At the DFT (r2SCAN) level, the (021) surface plane of strontium rhodium zirconium oxide (Sr₈RhZr₇O₂₄) (P1̄) shows a surface energy per unit area of 1.37 J m-2.
According to hybrid DFT (HSE06), calcite-type InBO₃ has a theoretical band gap of 4.71 eV. Measurements on it find a band gap of 5.3 eV (calcite type, powder).
According to r2SCAN+rVV10, CoHPO₃·H₂O (Pca2₁) has a barrier height for layer gliding of 36.23 meV/Å² and a sliding energy barrier (higher value if there are two interlayer gaps) of 36.23 meV/Å².
At the r2SCAN+rVV10 level, the Ba-Cu-Al compound BaCu₄Al₈ (I4/mmm) shows a ΔHf of -0.21 eV atom⁻¹.
At the DFT (r2SCAN) level, the (101̄2) surface plane of lanthanum aluminum silicide (LaAlSi₂) (P3̄m1) (remark: on (10−12), next to La and Si) shows an energy barrier for H₂ dissociation from the molecularly adsorbed state (r²SCAN) of 0.76 eV, a r2SCAN H₂(g) dissociative chemisorption barrier of 0.611 eV, a dissociative chemisorption energy of H₂ with fragments on neighbouring sites at the r²SCAN level of 0.28 eV and a H₂ dissociation TS energy (r2SCAN) of 0.61 eV.
According to DFT (r2SCAN), the (011̄1) surface plane of niobium carbide (Nb₂C) (P3̄m1) has a surface energy per unit area of 2.46 J m-2.
At the DFT (r2SCAN) level, Ba₁₆FeGe₁₅Si₁₆ (R3) shows a theoretical band gap of 0.23 eV.
According to r2SCAN+rVV10, Bi₈RuSb₃S₁₆Br₄ (C2/m) has a shear modulus of 26 GPa and a modulus of elasticity of 66 GPa.
According to DFT (r2SCAN), the (104̄) surface plane of silver magnesium gallium selenide (AgMgGaSe₃) (P2₁) has a surface energy per unit area of 0.39 J m-2.
At the DFT (r2SCAN) level, neutral V_O in iridium tantalum oxide (IrTaO₄) (Cmmm) shows a total magnetic moment change ΔM upon vacancy formation of 0.00 μB.
At the DFT (r2SCAN) level, the Lu-Mn-Sn compound LuMnSn₂ (Pbam) (remark: the magnetic order is undecided) shows a magnetic moment per atom of 0.00 μ_B/atom.
At the hybrid DFT (HSE06) level, Ta2O5 (Pmmn) shows a theoretical smallest valence-to-conduction band separation at the same k-point of 4.58 eV, a density of 7.61 g/cc and an energy relative to competing phases of -114 meV per atom. Measurements on Ta2O5 (Amm2) find a band gap of 4.0 eV (powder, diffuse reflectance). Measurements on Ta2O5 (rhombic) find a density of 8.2 g/cm³.
At the DFT (r2SCAN) level, the Cr-Co-Ga compound CrCoGa₂ (Fm3̄m) shows a ΔHf of -0.11 eV atom⁻¹.
According to hybrid DFT (HSE06), bismuth phosphide (BiP₅) (P2₁/m) has a theoretical band gap of 0.00 eV.
At the DFT (r2SCAN) level, the (303̄2) surface plane of Hf-Rh-Ga compound HfRhGa (P6̄2m) shows a surface energy per unit area of 1.83 J m-2.
At the r2SCAN+rVV10 level, Ni3GeTe2 (P63/mmc) shows a ΔHf of -0.26 eV atom⁻¹.
According to DFT (r2SCAN), the (111) surface plane of Fe-Pd compound Fe₅Pd₇ (P4/mmm) has a WF of 4.34 eV.
At the r2SCAN+rVV10 level, Ba₃(AsO₄)₂ (R3̄m) shows a theoretical band gap of 5.20 eV.
According to r2SCAN+rVV10, PrAsO₃ (P2₁/c) has an average volume per atom of 14.1 A^3/atom.
At the DFT (r2SCAN) level, Nᵢ in hafnium zirconium carbide (HfZr₄C₅) (I4/mmm) shows a M_tot(host cell + one N atom) − M_tot(host cell) of 0.00 μB.
According to DFT (r2SCAN), Mn2CoSn (Imm2) has a B0 of 101 GPa.
At the r2SCAN with independent particles and HSE06's gap, where absorption reaches 1 per μm level, hexagonal perovskite Ba₅Nb₄O₁₅ (gap: HSE06, wavelength: 589, thickness: 500) (remark: 0.41 eV above the gap) shows an optical absorption edge taken at α = 1 μm⁻¹ of 4.56 eV.
According to r2SCAN+rVV10, strontium magnesium antimonide (Sr₂MgSb₂) (Cmc2₁) has a B0 of 35 GPa.
According to r2SCAN+rVV10, bismuth tin telluride (Bi₂Sn₃Te₆) (R3̄m) has a ΔHf of -0.28 eV atom⁻¹.
According to HSE06 with spin-orbit coupling, AgPbSbTe₃ (P3m1) has a difference between the direct and fundamental band gaps (HSE06+SOC) of 0.30 eV and a spin–orbit lowering of the HSE06 gap Eg of 0.31 eV.
According to r2SCAN+rVV10, Cd2GeSiAs4 (I-4) (face: (0 0 1)) has a surface energy of the most stable (001) termination of 0.66 J m-2.
At the DFT (r2SCAN) level, scandium indium oxide (Sc₃InO) (Pm3̄m) shows a density of 5.06 g/cc, a cohesive energy (E_coh) of 5.08 eV atom⁻¹ and a DOS at the Fermi level of 0.648 per eV per atom.
According to DFT (r2SCAN), gallium antimonide (GaSb) has a B0 of 53 GPa. Experiment gives it a bulk modulus of 57 GPa.
At the DFT (r2SCAN) level, wurtzite-stannite Cu₂HgGeS₄ (Pmn2₁) shows a shear modulus of 29 GPa and a modulus of elasticity of 78 GPa.
According to DFT (r2SCAN), Cs₂SnSb₂S₆(101̄2) (P3̄) has a surface energy per unit area of 0.22 J m-2.
According to r2SCAN+rVV10, GdHI₂ (P6₃/mmc) has a density of 6.33 g/cc, an energy relative to competing phases of -93 meV per atom and a cohesive energy (E_coh) of 3.77 eV atom⁻¹.
According to HSE06, on the structure from r2SCAN, calcium ruthenium vanadium oxide (Ca₂₄Ru₅VO₃₆) (P3̄) has an optical permittivity ε_opt of 4.18.